Formula, Symmetry, Case, experiment, Method, Remark, Result
BaPbHf2O6 (barium lead hafnium oxide), P4/mmm, -, -, MACE-MPA-0+D3(BJ) (machine-learned potential), -, E_form -3.19 eV per atom
intermetallic Fe3PtNi2, Cmmm, -, -, PBE, -, mean density of states in a window of roughly ±0.2 eV centred on EF 0.617 states/eV per atom; spin polarisation near the Fermi level -48.48 %; largest on-site spin moment 2.790 Bohr magnetons
tetragonal NaNbO3, P4/mbm, -, "a = 5.564, c = 3.943 Å (phase II, tetragonal, 873 K); NaNbO3 (lueshite, Pbcm): density = 4.44 g/cm³", PBEsol, -, lattice constant a 5.480 Å; c 3.956 Å; D_calc 4.582 g/cc; mean nearest-neighbor separation 2.084 Å; mean separation ⟨d⟩ between sodium and its 8 closest neighbors 2.623 Å
CsAuSe (cesium gold selenide), Cmcm, "neutral Cs self-interstitial, 24-atom supercell", -, PBE, -, calculated widest gap in the density of states around EF 1.493 eV; calculated occupied-unoccupied gap 0.000 eV
Zr2TiSnS8 (zirconium titanium tin sulfide), -, 2D sheet, -, PBEsol, -, valence band maximum below the vacuum level 6.33 eV
ordered RuCl1.5Br1.5, Pm, "neutral missing Cl atom (site 4 of 6), 32-atom supercell", -, PBE+D3(BJ), doubtful, mean density of states in a window of roughly ±0.4 eV centred on EF 0.607 states/eV per atom
Hf2TiS6 (hafnium titanium sulfide), C2/m, -, -, WC, doubtful: it includes the strain energy of another functional's geometry, E_form -1.51 eV per atom
Zr5C2N3, R-3m, -, -, RPBE, -, mean density of states in a window of roughly ±0.4 eV centred on EF 0.261 states/eV per atom
ordered Cd0.5Hg0.5Se0.5Te0.5, R3m, "(11-20) surface plane, film thickness 8.9 Å", -, MACE-MPA-0 (machine-learned potential), -, surface formation energy 0.12 J m⁻²
tantalum monoboride, Fm-3m, "(001) surface plane, film thickness 11.5 Å", TaB (Cmcm): work function = 2.89 eV, PBE+SOC, -, workfunction 4.90 eV
B2NP, R3m, "(11-20) surface plane, film thickness 8.7 Å", -, PW91, -, electron affinity 4.59 eV
orthorhombic germanium(II) selenide, -, "2D sheet, 2 layers thick", GeSe (Pnma): electron affinity = 4.27 eV (ionisation energy less the band gap), rVV10, -, electron affinity 3.73 eV
intermetallic BaGaSn4, P3m1, -, -, r2SCAN, -, D_calc 6.494 g/cc; mean nearest-neighbor separation 3.069 Å; lattice constant a 5.263 Å; c 7.269 Å; mean separation ⟨d⟩ between tin and its 4 closest neighbors 3.088 Å; mean separation ⟨d⟩ between gallium and its 4 closest neighbors 2.984 Å
intermetallic AlFe, Pm-3m, "(110) surface plane, film thickness 6.0 Å", -, PBE, -, workfunction 4.71 eV
intermetallic AgAl, P-6m2, "(11-20) surface plane, film thickness 8.8 Å", -, r2SCAN, doubtful, mean density of states in a window of roughly ±0.2 eV centred on EF 0.396 states/eV per atom
ordered In0.5Ga0.5Bi, P3m1, "(11-20) surface plane, film thickness 4.6 Å", -, MACE-MPA-0 (machine-learned potential), -, surface formation energy 0.23 J m⁻²
Sc3InN4, C2/m, "neutral Sc vacancy (site 2 of 4), 32-atom cell", -, HSEsol, "doubtful: the moment doesn't fit the electron count, so bands are partly filled on this k-mesh", calculated widest gap in the density of states around EF 1.290 eV; calculated occupied-unoccupied gap 0.000 eV; net μ_spin per cell 1.252 Bohr magnetons; largest on-site spin moment 0.360 Bohr magnetons
C49-titanium disilicide, -, "(100) surface plane, film thickness 8.9 Å", -, LDA, -, mean density of states in a window of roughly ±0.2 eV centred on EF 0.550 states/eV per atom
CoAu3, Pm-3m, -, -, MACE-MPA-0 (machine-learned potential), not the ground state, volume per atom 16.6 Å^3/atom
HfSnS3Se, P3m1, "neutral missing S atom (site 2 of 3), 24-atom supercell", -, r2SCAN+D3(BJ), "doubtful: the moment doesn't fit the electron count, so bands are partly filled on this k-mesh", net μ_spin per cell 1.537 Bohr magnetons; largest on-site spin moment 0.224 Bohr magnetons
intermetallic PtNi2, P-3m1, "neutral missing Ni atom, 27-atom supercell", -, PBE, -, average outward breathing displacement of the defect's nearest neighbours -0.020 Å; displacement d_max of the most displaced host atom 0.049 Å
WMo2S6 (tungsten molybdenum sulfide), Cm, "vanadium incorporated on the Mo sublattice (site 2 of 2), 1 out of 6", -, MACE-MPA-0+D3(BJ) (machine-learned potential), -, ΔE_sub 0.05 eV
LiAgBe2P2 (lithium silver beryllium phosphide), P4mm, -, -, PBE, -, "E_mix (ref. LiBeP and AgBeP, both P4/nmm) -9.740 meV/atom"
BaPbAlTaO6, I-4m2, "N incorporated on the O sublattice, 1 out of 18", -, PBEsol, "doubtful: the moment doesn't fit the electron count, so bands are partly filled on this k-mesh", net μ_spin per cell 0.875 Bohr magnetons; largest on-site spin moment 0.487 Bohr magnetons
TiNbMoSi6 (titanium niobium molybdenum silicide), P2, -, -, PBEsol, -, volume per atom 13.8 Å^3/atom
MoAlGe (molybdenum aluminum germanide), P3_212, -, -, r2SCAN, -, E_form -0.27 eV per atom
ordered Si2.5Ge0.5C2, Cm, "Ga incorporated on the Si sublattice (next to 3 C), 1 out of 15", -, PET-OMat-S (machine-learned potential), -, ΔE_sub 0.62 eV
hcp aluminium, P6_3/mmc, "(10-10) surface plane, film thickness 4.9 Å", -, revPBE, -, mean density of states in a window of roughly ±0.4 eV centred on EF 0.490 states/eV per atom
β-tritin tetranitride, -, -, -, r2SCAN, doubtful, hole conductivity effective mass (directional harmonic mean) 2.343 m0
fluorite-type AuIn2, -, -, -, PBEsol, -, mean density of states in a window of roughly ±0.2 eV centred on EF 0.339 states/eV per atom; avg. Fermi velocity vF 11.71 10⁵ m/s
bismuth oxyselenide, I4/mmm, "(100) surface plane, film thickness 5.8 Å", -, PW91, -, workfunction 4.24 eV
ScAlIn2O6 (scandium aluminum indium oxide), R3, -, -, PBEsol, -, S-wave velocity of the polycrystalline material 3.643 km/s; elastic Debye temperature θD 540.4 K